Simulation summary

TaZr$_2$HfN$_4$ (space group P3m1) was studied in GGA-PBE, where its DOS near E$_F$ (about ±0.4 eV) equals 0.325 states/eV per atom.
Within r²SCAN, Fe$_6$ZrGe$_6$ (space group P6/mmm) (ε$_{biax}$ = +1.2% in the (11-20) plane) is found to have a DOS near E$_F$ (about ±0.4 eV) of 0.476 states/eV per atom, a spin polarisation of the electronic states near the Fermi level of -19.12 %, a largest on-site spin moment of 2.575 μ_B, a strain energy E$_s$ of 3.613 meV per atom and a direction-averaged in-plane stress σ$_{ip}$ (positive for tension) of 3.414 GPa. Experimentally, unstrained Fe6ZrGe6 (P6/mmm) has an ordered moment of 1.96 μB (for Fe, 2 K, powder neutron diffraction).
Within GGA-PBEsol, W$_2$Ta$_2$Se$_5$Te$_3$ (space group P3m1) (ε$_{biax}$ = -2.25% in the (0001) plane) (remark: doubtful: the average over energy may be far from the value at the Fermi level itself, and can even change the other way) is found to have a DOS near E$_F$ (about ±0.4 eV) of 0.441 states/eV per atom.
LuLaB$_6$C$_6$ (space group R3m) was studied in PBE+D3, where its DOS near E$_F$ (about ±0.4 eV) equals 0.209 states/eV per atom.
Within GGA-PBEsol, AlTi$_2$La$_3$O$_9$ (space group P4/mmm) (ε$_{biax}$ = -1% in the (100) plane) is found to have a DOS near E$_F$ (about ±0.4 eV) of 0.307 states/eV per atom, a strain energy E$_s$ of 3.005 meV per atom and a direction-averaged in-plane stress σ$_{ip}$ (positive for tension) of -4.191 GPa.
Within revPBE, Na$_5$In$_3$O$_4$ (space group Pmm2) (remark: doubtful) is found to have a DOS near E$_F$ (about ±0.4 eV) of 0.125 states/eV per atom.
tetragonal dimanganese antimonide was studied in GGA-PBE, where its DOS near E$_F$ (about ±0.4 eV) equals 0.858 states/eV per atom and its largest on-site spin moment equals 3.320 μ_B. Measurements on it find an ordered moment of 2.13 μB (Cu2Sb type, for Mn, M(I) site).
Within optB88-vdW, CoSn$_2$MgO$_4$ (space group Pm) is found to have a DOS near E$_F$ (about ±0.4 eV) of 0.348 states/eV per atom and a largest on-site spin moment of 2.173 μ_B.
Within MS2, Ag2V3S6Te (space group P-62m) (+2.4% uniaxial strain along [1-100], other dimensions held) is found to have a DOS near E$_F$ (about ±0.4 eV) of 0.465 states/eV per atom.
Nb$_3$AsP$_2$ (space group Cm) (Cm configuration, 25% heteroatomic pairs) was studied in GGA-PBEsol, where its DOS near E$_F$ (about ±0.4 eV) equals 0.277 states/eV per atom.
Ni$_9$Pt$_2$Fe (space group P4/mmm) was studied in WC, where its DOS near E$_F$ (about ±0.4 eV) equals 1.302 states/eV per atom, its spin polarisation of the electronic states near the Fermi level equals -52.00 % and its largest on-site spin moment equals 2.906 μ_B.
Ni$_4$Co$_4$Ge$_3$Si$_5$ (space group Pm) was studied in GGA-PBE, where its DOS near E$_F$ (about ±0.4 eV) equals 0.389 states/eV per atom.
Ta$_3$Mg$_2$Ba$_3$Sb$_{10}$ (space group Amm2) (in the Ba$_3$Mg$_2$Zr$_3$Sb$_{10}$ lattice) was studied in GGA-PBE, where its DOS near E$_F$ (about ±0.4 eV) equals 0.697 states/eV per atom.
Within r²SCAN, Sn$_5$Si$_7$ (space group Cm) (ε$_{biax}$ = +1% in the (001) plane) is found to have a DOS near E$_F$ (about ±0.4 eV) of 0.055 states/eV per atom, a strain energy E$_s$ of 2.306 meV per atom and a direction-averaged in-plane stress σ$_{ip}$ (positive for tension) of 1.440 GPa.
Within r²SCAN, Si$_2$CGe (space group Cm) is found to have a DOS near E$_F$ (about ±0.4 eV) of 0.131 states/eV per atom.
Within DFT-LDA, Pt4CuAl10 (space group I4/mmm) (-2.4% uniaxial strain along [110]) is found to have a DOS near E$_F$ (about ±0.4 eV) of 0.365 states/eV per atom.